Computed values

Crystal; Space group; Case; Method; Result; experiment
Zr9Mo4Ir; P63/mmc; -; r²SCAN; "free-carrier plasma energy without interband screening 2.12 eV; lowest plasmon energy 18.37 eV; plasmonic figure of merit −ε′/ε″ at 633 nm 0.19; solar absorptivity of the opaque material 36 %; fraction of daylight transmitted by a 10-nm-thick film 18 %; spectral width of the hyperbolic regime 0.00 eV"; -
Sr2YBiCu2O7; Ima2; -; r2SCAN+U; magnitude of the Cu spin magnetic moment with spin-orbit coupling 0.59 μB; -
SrMg2Cu2; C2/m; -; r²SCAN; "spectral width of the hyperbolic regime 0.00 eV; average interband ε₂ between 800 and 2500 nm 38"; -
Na6OSe2; P-3m1; -; r²SCAN; "density-of-states mass of conduction electrons 0.25 m_0; conduction band effective density of states N_c at room temperature 3.2e+18 per cm³; energy separation to the next conduction band 2.44 eV; effective mass (holes) 1.9 m_0; m_dh* 4.3 m_0; N_v at room temperature 2.3e+20 per cm³"; -
CsEuCr2O8; P-3m1; -; r²SCAN; effective mass of electrons 16.00 m_0; -
Sr2LaRh4Sn3; P-4m2; -; r²SCAN; electronic density of states N(E_F) with SO coupling 0.48 per eV per atom; -
AuGeSe3; C2/m; -; r2SCAN+rVV10; "CIELAB lightness 66; a* coordinate in CIELAB color space 1; b* (CIELAB color) 4; C* value in CIELAB color space 4"; -
Ni12SnB5; Immm; -; r²SCAN; "minimum B–B interatomic distance 1.77 angstrom; shortest Ni–B distance 1.97 angstrom; shortest Ni–Sn distance 2.50 angstrom"; -
EuBi2O4Cl; P4/mmm; -; r²SCAN; "K/G 1.98; longitudinal speed of sound 3.91 km s⁻¹; speed of sound (transverse waves) 2.15 km s⁻¹; mean sound speed 2.39 km s⁻¹; Debye temperature 277 K; minimum lattice thermal conductivity κ_min 0.69 W m⁻¹ K⁻¹"; -
CuCrF6; P-1; -; r2SCAN+U; net magnetic moment μ 0.1 μB/atom; -
Ag2NiTi2Se6; P-31m; -; r²SCAN; ΔE_f -0.8 eV per atom; -
Cs3(B12H12)I; R-3m; -; r²SCAN; "Cs-site V_zz -6.49 ×10²¹ V/m²; electric field gradient asymmetry η at the cesium nucleus 0.29; magnitude of e²qQ/h at the Cs site 0.538 MHz; frequency of the uppermost Cs NQR line 0.114 MHz; I-site V_zz -1.73 ×10²¹ V/m²; electric field gradient asymmetry η at the iodine nucleus 0.00"; -
Rb2ZnGeSe4; I-42m; -; r2SCAN+rVV10 shifted to the HSE06 gap; "zero-frequency electronic refractive index 2.27; high-frequency dielectric constant 5.16; RI at 589 nm 2.40; Δn(λ → ∞) 0.213; optical birefringence at 589 nm 0.248; Abbe number 12"; -
C4H9NaO7; P-1; -; r2SCAN+rVV10; "shortest H–O distance 0.97 angstrom; shortest H–C distance 1.09 angstrom; shortest C–O distance 1.23 angstrom; shortest Na–O distance 2.34 angstrom"; -
Y8Sb3Te4; C2/m; 121Sb Mössbauer spectrum; r2SCAN+rVV10; mean isomer shift δ with respect to InSb 1.64 mm/s; -
CaLa5Te8; I-4; -; r2SCAN+rVV10; elastic constant C16 1.0 GPa; -
La2Sc2O5; Imma; -; r²SCAN; "shortest Sc–O distance 2.04 angstrom; shortest La–O distance 2.38 angstrom"; -
CaNb3S6; P6_322; -; r²SCAN; ΔE_f -1.6 eV per atom; -
Hg2GeSe4; I-4; -; r2SCAN+rVV10; calculated lowest direct energy gap with spin–orbit effects 0.66 eV; band gap 1.17 eV (powder, UV-vis diffuse reflectance)
Ni8AlP2; Immm; -; r²SCAN; "unscreened plasma frequency 3.50 eV; Fermi velocity v_F (rms) 3.11 ×10⁵ m/s; λ × ρ_0 13.6 ×10⁻¹⁶ Ω m²; lowest plasma frequency ω_p 2.84 eV; maximum Drude plasma frequency 4.24 eV; resistivity × MFP along the best axis 9.80 ×10⁻¹⁶ Ω m²"; -
La3RuPt2Sn3; P-62m; -; r²SCAN; DOS(E_F) 0.59 per eV per atom; -
LaScGa4; P6/mmm; -; r²SCAN; "mean Bader charge on lanthanum atoms 1.30 e; mean Bader charge on scandium atoms 1.41 e; mean Bader charge on gallium atoms -0.68 e"; -
La6ZnGe2S14; P3; -; r²SCAN; "basal-plane hole effective mass 2.8 m_0; c-axis hole effective mass 0.77 m_0"; -
Cs2UOCl5; I4mm; -; HSE; calculated minimum vertical gap between the valence and conduction bands 3.71 eV; -
SrGeRuO6; P-31c; -; r²SCAN; bulk modulus 106 GPa; -
Na2Sn2Ge2O7; P-3; -; r²SCAN; elastic constant C15 -4.9 GPa; -
La2AgAs; Cmcm; -; r2SCAN+rVV10; "shortest La–As distance 2.95 angstrom; shortest La–Ag distance 3.09 angstrom"; -
YZn9In2; R-3m; -; r²SCAN; DOS(E_F) 0.30 per eV per atom; -
Fr3CoO3; P21/m; -; r2SCAN+U+rVV10; net magnetic moment μ 0.0 μB/atom; -
TlYCl6; R-3; -; r2SCAN+rVV10 shifted to the HSE06 gap; "ordinary refractive index at 589 nm 2.04; refractive index along the c axis at 589 nm 2.05"; -
CuMn3Fe8O16; R3m; -; r2SCAN+U; "shortest Cu–O distance 1.98 angstrom; shortest Mn–O distance 2.00 angstrom; shortest Fe–O distance 2.03 angstrom"; -
RuIrGe2; Pmc21; -; r²SCAN; "ε″ (interband, 3 eV) 17; ε″ (interband, 5 eV) 13"; -